First-principles data

At the r2SCAN meta-GGA level, Ta4NbV3C8 (#25) shows a unit-cell edge length a of 3.094 angstrom, a b lattice parameter of 8.726 angstrom and a lattice constant c of 6.170 angstrom.
At the r2SCAN meta-GGA level, BaPt3Ni2 (#191) shows a unit-cell edge length a of 5.483 angstrom and a lattice constant c of 4.020 angstrom.
At the r2SCAN meta-GGA level, Pb substituting for Na in K2NaInBr4 (P2/m) (1 in 4) shows a unit-cell edge length a of 7.822 angstrom, a b lattice parameter of 4.740 angstrom, a lattice constant c of 7.972 angstrom, an avg. dopant–NN distance (6 neighbors) of 3.358 angstrom and a per-atom volume change ΔV/V0 of 1.867 %.
According to r2SCAN meta-GGA, arsenic at the phosphorus position in Nb4InC2P (#187) (1 in 4) has a unit-cell edge length a of 3.256 angstrom, a lattice constant c of 12.97 angstrom, an avg. dopant–NN distance (6 neighbors) of 2.601 angstrom and a per-atom volume change ΔV/V0 of 0.611 %.
According to r2SCAN meta-GGA, scandium at the copper position (site 1 of 2) in enargite-type copper(I) tetrathiophosphate (1 in 12) has a unit-cell edge length a of 7.315 angstrom, a b lattice parameter of 6.187 angstrom, a lattice constant c of 6.231 angstrom, an avg. dopant–NN distance (4 neighbors) of 2.489 angstrom and a per-atom volume change ΔV/V0 of 2.983 %.
At the r2SCAN meta-GGA level, zirconium at the scandium position (14-fold site) in Sc4PtCu2Ga (#166) (1 in 16) shows a unit-cell edge length a of 4.630 angstrom, a lattice constant c of 22.79 angstrom, an avg. dopant–NN distance (14 neighbors) of 3.029 angstrom and a per-atom volume change ΔV/V0 of 0.264 %.
At the GGA-PBEsol level, lithium at the sodium position in double perovskite NaMgLaTeO6 (1 in 4) shows a unit-cell edge length a of 5.560 angstrom, a b lattice parameter of 5.528 angstrom, a lattice constant c of 7.838 angstrom, an avg. dopant–NN distance (7 neighbors) of 2.525 angstrom and a per-atom volume change ΔV/V0 of -0.462 %.
According to r²SCAN+D3(BJ), zirconium triselenide (ZrSe3) (#11) has a unit-cell edge length a of 5.431 angstrom, a b lattice parameter of 3.760 angstrom and a lattice constant c of 9.473 angstrom. Experiment gives it a = 5.411, b = 3.749, c = 9.44 Å (on the paper's own axes).
According to r2SCAN meta-GGA, Pb5Sn2Se7 (#12) has a unit-cell edge length a of 7.512 angstrom, a b lattice parameter of 30.38 angstrom and a lattice constant c of 4.336 angstrom.
According to r2SCAN meta-GGA, Nb3SiC (Cmcm) has a unit-cell edge length a of 3.334 angstrom, a b lattice parameter of 10.41 angstrom and a lattice constant c of 8.288 angstrom.
At the r2SCAN meta-GGA level, ordered ScP0.5Sb0.5 (#123) shows a unit-cell edge length a of 3.975 angstrom, a lattice constant c of 5.629 angstrom, a calculated density of 4.531 g/cm3, a mean nearest-neighbour (NN) spacing of 2.810 angstrom and an average nearest-neighbor distance around P (CN = 6) of 2.812 angstrom.
At the r2SCAN meta-GGA level, titanium at the tantalum position (6-fold site) in Ta4AlC3 MAX phase (4.17% Ti) shows a unit-cell edge length a of 3.117 angstrom, a lattice constant c of 24.18 angstrom, an avg. dopant–NN distance (6 neighbors) of 2.205 angstrom and a per-atom volume change ΔV/V0 of -0.466 %.
According to r2SCAN meta-GGA, RhPdCuIn (#216) has a unit-cell edge length a of 6.199 angstrom.
At the r2SCAN meta-GGA level, antimony at the silicon position in barium orthothiosilicate (Ba2SiS4) (#40) (1 in 4) shows a unit-cell edge length a of 10.24 angstrom, a b lattice parameter of 10.68 angstrom, a lattice constant c of 7.525 angstrom, an avg. dopant–NN distance (4 neighbors) of 2.481 angstrom and a per-atom volume change ΔV/V0 of 2.613 %.
At the r2SCAN meta-GGA level, tantalum at the indium position in CuAl2-type AgIn2 (1 in 16) shows a unit-cell edge length a of 6.853 angstrom, a lattice constant c of 5.632 angstrom, an avg. dopant–NN distance (15 neighbors) of 3.285 angstrom and a per-atom volume change ΔV/V0 of -2.053 %.
According to r2SCAN meta-GGA, cadmium at the calcium position in Ca2Pd6As3 (#157) (1 in 6) has a unit-cell edge length a of 7.311 angstrom, a lattice constant c of 4.379 angstrom, an avg. dopant–NN distance (15 neighbors) of 3.211 angstrom and a per-atom volume change ΔV/V0 of -0.414 %.
At the r2SCAN meta-GGA level, hafnium at the scandium position in ScCu2Al3 (#191) (16.7% Hf) shows a unit-cell edge length a of 5.200 angstrom, a lattice constant c of 3.972 angstrom, an avg. dopant–NN distance (18 neighbors) of 3.163 angstrom and a per-atom volume change ΔV/V0 of -0.436 %.
According to r2SCAN meta-GGA, Ni substituting for Co (site 3 of 4) in Co8Ge3Si5 (R3) (1 in 16) has a unit-cell edge length a of 6.313 angstrom, a lattice constant c of 15.42 angstrom, an avg. dopant–NN distance (13 neighbors) of 2.556 angstrom and a per-atom volume change ΔV/V0 of 0.223 %.
According to GGA-PBEsol, alpha′-aluminum trihydride has a unit-cell edge length a of 6.477 angstrom, a b lattice parameter of 10.94 angstrom and a lattice constant c of 6.486 angstrom. Experimentally, it has a = 6.47, b = 11.117, c = 6.562 Å (powder neutron diffraction, on the paper's own axes).
According to r2SCAN meta-GGA, aluminum at the nickel position in Ru2NiB2 (#127) (1 in 8) has a unit-cell edge length a of 5.398 angstrom, a lattice constant c of 3.332 angstrom, an avg. dopant–NN distance (4 neighbors) of 2.272 angstrom and a per-atom volume change ΔV/V0 of 0.782 %.
According to r2SCAN meta-GGA, gallium at the zinc position in BaSrZnAs2 (#36) (1 in 6) has a unit-cell edge length a of 4.461 angstrom, a b lattice parameter of 17.13 angstrom, a lattice constant c of 7.603 angstrom, an avg. dopant–NN distance (4 neighbors) of 2.666 angstrom and a per-atom volume change ΔV/V0 of 0.578 %.
At the r2SCAN meta-GGA level, MnCu2Al Heusler alloy (Fm-3m) shows a unit-cell edge length a of 5.906 angstrom. In the lab, it shows a = 5.95 Å (L21, 298 K).
According to HSE06 hybrid DFT, cadmium at the zinc position in zinc carbodiimide (ZnCN2) (#122) (1 in 12) has a unit-cell edge length a of 9.025 angstrom, a lattice constant c of 5.382 angstrom, an avg. dopant–NN distance (4 neighbors) of 2.214 angstrom and a per-atom volume change ΔV/V0 of 1.979 %.
At the r2SCAN meta-GGA level, Cs4RbCuSb2 (R-3m) shows a unit-cell edge length a of 6.453 angstrom, a lattice constant c of 29.43 angstrom, a calculated density of 4.337 g/cm3, a mean nearest-neighbour (NN) spacing of 3.345 angstrom and a shortest interatomic distance of 2.494 angstrom.